Simulation summary

| Crystal | Symmetry | System | Functional | Remark | Result | experimental value |
|---|---|---|---|---|---|---|
| Ga₇AlN₈ | Cm, No. 8 | -1% [010] uniaxial strain | PBE | - | CBM effective mass 0.18 m_0 | - |
| polar orthorhombic ZrO₂ | - | - | PBEsol | - | static relative permittivity 25.9 | ZrO2 (phase not stated): static permittivity = 25 |
| SrPb | Cmcm, No. 63 | +2% [100] uniaxial strain | PBEsol | - | lattice parameter a 5.139 Å; b-axis length 12.15 Å; c 4.586 Å; calculated density 6.841 g/cm³; mean nearest-neighbour distance 3.252 Å; minimum distance from Sr to its nearest neighbors 3.419 Å | SrPb (Cmcm): a = 5.018, b = 12.23, c = 4.648 Å (diffraction, on the paper's own axes) |
| GeSiO4 | Pmn21 | +4.5% shear strain between [001] and [100] | PBEsol | - | directionally averaged hole effective mass (harmonic mean) 1.256 m_0; strain energy 9.689 meV per atom; shear stress 7.971 GPa | - |
| SnSi₄Ge₅ | Cm, No. 8 | ε = +2.4% along [001], all other strain components zero | GFN1-xTB (tight binding) | doubtful | CBM effective mass 0.35 m_0 | - |
| HfIrSi | P6̄2m, No. 189 | - | PET-OMat-S (machine-learned potential) | - | bulk modulus 209 GPa | - |
| ZrTi3O8 | C2/m | at 12 GPa | PBE | - | calculated energy band gap 2.21 eV | - |
| SrTi2ZrO6 | P4/mmm | - | PBEsol | doubtful: it includes the strain energy of another functional's geometry | formation energy per atom -2.85 eV atom⁻¹ | - |
| half-Heusler MgCuBi | - | (110)-plane biaxial strain: +0.75% | revPBE | - | calculated energy band gap 0.00 eV | - |
| W3Mo5N8 | Cm | -2% biaxial strain in the (001) plane | PBE | - | calculated energy band gap 0.00 eV | - |
| Cs₂Ni₃P₂I₂ | Fmm2, No. 42 | (100)-plane biaxial strain: -0.5% | PBEsol | - | longest center-to-vertex distance in the Cs coordination polyhedron 3.860 Å; strain along the (100) plane normal 0.357 % | - |
| Al₂AsSb | P3m1, No. 156 | - | PBEsol0 | - | calculated direct band gap 1.554 eV | - |
| PdNiGe₂ | Pmn2₁, No. 31 | +0.5% [001] uniaxial strain | r²SCAN | - | average DOS within approximately ±0.2 eV of the Fermi level 0.307 states/eV per atom; strain energy 0.125 meV per atom; stress along the uniaxial loading direction (positive for tension) 0.614 GPa | - |
| MnNi₃ | Pm3̄m, No. 221 | - | LDA | - | Fermi velocity averaged over the Fermi surface 1.915 10⁵ m/s; spin polarization around the Fermi energy 22.41 %; highest spin moment of any atom 2.710 μ_B | ordered moment = 3.2 μB (for Mn, ordered alloy) |
| Mn₂FeCo | Pmmm, No. 47 | (001)-plane biaxial strain: +1% | LDA | - | lattice parameter a 2.722 Å; b-axis length 3.940 Å; c 3.923 Å; calculated density 8.865 g/cm³; mean nearest-neighbour distance 2.388 Å; minimum distance from Fe to its nearest neighbors 2.388 Å | - |
| olivine-type MgAl₂S₄ | - | (010) plane strained biaxially by +2.25%, remaining dimensions unchanged | HSE06@PBE | - | calculated energy band gap 3.95 eV | unstrained MgAl2S4 (Pnma): band gap = 4.14 eV (single crystal, 300 K, optical energy gap) |